Calculated properties

Formula & Space group & System & Functional & Remark & Result & experiment \\
\hline
tetragonal AgO & - & +3% (100) biaxial strain & LAK & - & average volume per atom 14.6 A^3/atom & unstrained AgO (I41/a): volume = 13.31 Å³/atom (diffraction) \\
RuCoPdNi & Pmmm & on the lattice of FeCoPdNi & PW91 & - & average DOS within approximately ±0.2 eV of the Fermi level 1.574 states/eV per atom; Fermi-surface average of v_F 2.565 10⁵ m/s; spin polarization P close to the Fermi level -13.06 %; largest local magnetic moment (spin contribution) 1.586 μ_B & - \\
PCoO3 & P4mm & at 5 GPa & LDA+U & - & calculated VBM–CBM gap 0.00 eV & - \\
AlB2-type LuB2 & - & - & DFT (PBEsol) & without LO-TO splitting & top zone-centre optical mode 703 cm⁻¹ & - \\
Cd2Sn2S3Se & No. 1 & with the lattice vectors of Pb2Sn2S3Se & HSE06@PBE & - & calculated VBM–CBM gap 1.26 eV & - \\
sodium fluoride (NaF) & No. 194 & - & HSE06 hybrid DFT & - & calculated smallest direct gap 7.930 eV & NaF (Fm-3m): band gap = 11.5 eV \\
Zn2SbBr & No. 156 & - & DFT (PBEsol) & - & average volume per atom 28.0 A^3/atom & - \\
KBH8O7 & No. 2 & - & MACE-MPA-0+D3(BJ) (machine-learned potential) & - & Hill-averaged shear modulus G_H 6.17 GPa; Young's modulus E in the Hill approximation 16.86 GPa; Poisson's ratio (Hill) 0.366 & - \\
Ge2Sb2SeTe4 & No. 8 & -3% (010) biaxial strain & MACE-MPA-0 (machine-learned potential) & - & strain energy 6.499 meV/atom; ⟨σ_∥⟩ (tension positive) -1.165 GPa & - \\
scandium titanium bismuth oxide (ScTi2BiO6) & No. 146 & - & SevenNet-0 (machine-learned potential) & doubtful: it relaxed to a cell whose proportions differ from the given one's by over 8% & lowest zone-centre optic mode frequency (negative when imaginary) 79.46 cm⁻¹ & - \\
TaSbO5 & No. 107 & pressurized to 8 GPa & r2SCAN meta-GGA & - & average volume per atom 17.4 A^3/atom & - \\
GaBiO4 & P3121 & - & PW91 & - & calculated smallest direct gap 1.047 eV & - \\
Al2B4N5P & No. 8 & - & DFT-LDA & - & average volume per atom 9.8 A^3/atom & - \\
antiperovskite Fe3GaN & - & treated as non-magnetic & DFT (PBEsol) & doubtful: the average over energy may be far from the value at the Fermi level itself, and can even change the other way & average DOS within approximately ±0.4 eV of the Fermi level 1.201 states/eV per atom & - \\
rutile MnF2 & - & +1.2% (001) biaxial strain & PW91 & not the ground state; without LO-TO splitting & top zone-centre optical mode 460 cm⁻¹ & unstrained MnF2 (rutile, antiferromagnetic, P42/mnm): highest zone-centre phonon = 480.5 cm⁻¹ (5 K, Raman scattering) \\
SnGeTi2O8 & No. 143 & - & r2SCAN meta-GGA & - & average volume per atom 22.7 A^3/atom & - \\
PtAu & P-6m2 & -1% uniaxial strain along [0001] & r2SCAN meta-GGA & - & average strain perpendicular to the loading direction 0.312 % & - \\
potassium thallium chromium fluoride (K2TlCrF6) & No. 225 & - & DFT (PBE) & - & magnetization M 0.30 Bohr magnetons per atom & - \\
Nb2ZrO6 & Immm & -2.25% biaxial strain in the (001) plane, other dimensions held & DFT (PBEsol) & - & average DOS within approximately ±0.2 eV of the Fermi level 0.940 states/eV per atom & - \\
Mn-Pt-Pd-Ni compound Mn2PtPd2Ni3 & No. 25 & - & DFT (PBEsol) & - & magnetization M 1.15 Bohr magnetons per atom & - \\
tin silicide (Sn3Si7) & No. 119 & -0.75% [001] uniaxial strain & r2SCAN meta-GGA & - & average strain perpendicular to the loading direction 0.217 % & - \\
rock-salt YAs & Fm-3m & - & PET-OMat-S (machine-learned potential) & - & Hill-averaged shear modulus G_H 48.53 GPa; Young's modulus E in the Hill approximation 119.4 GPa; elastic modulus C11 173.6 GPa; elastic modulus C12 23.72 GPa; elastic modulus C44 36.02 GPa & - \\
Co & No. 225 & - & r2SCAN meta-GGA & - & magnetization M 1.85 Bohr magnetons per atom & saturation moment per atom = 1.8 μB (fcc) \\
WGeSi & No. 107 & pressurized to 12 GPa & r2SCAN meta-GGA & - & lattice constant a 3.209 Å; unit cell dimension c 7.874 Å; density 11.65 g/cm³; average nearest-neighbor distance 2.591 Å; shortest Ge–neighbor distance in the first coordination shell 2.589 Å; longest Ge bond length in the first coordination shell 2.640 Å & - \\
Ni4GeSi3 & No. 6 & - & DFT (PBEsol) & - & density 6.671 g/cm³; average nearest-neighbor distance 2.282 Å; lattice constant a 5.204 Å; lattice constant b 3.345 Å; unit cell dimension c 5.600 Å; conventional unit-cell parameter β 90.10 ° & - \\
WSTe & - & sheet & DFT (PBEsol) & doubtful & E_vac − E_CBM 3.73 eV & - \\
β-NiZn & No. 221 & - & PET-OMat-S (machine-learned potential) & - & heat of formation -0.24 eV/atom & - \\
Ti2CO2 & No. 119 & +3% [100] uniaxial strain, lateral dimensions fixed & PBEsol+U & - & calculated VBM–CBM gap 0.97 eV & - \\
thulium chromium boride (TmCrB4) & No. 55 & - & DFT (PBE) & - & heat of formation -0.70 eV/atom & - \\
Cu-In compound CuIn4 & No. 139 & +3% [001] uniaxial strain & DFT (PBE) & - & average volume per atom 23.8 A^3/atom & - \\
bismuth selenide (BiSe2) & No. 194 & - & DFT (PBE) & - & average DOS within approximately ±0.2 eV of the Fermi level 0.775 states/eV per atom & - \\
tantalum chromium molybdenum nitride (TaCr2MoN4) & No. 25 & - & DFT (PBEsol) & - & average volume per atom 9.1 A^3/atom & - \\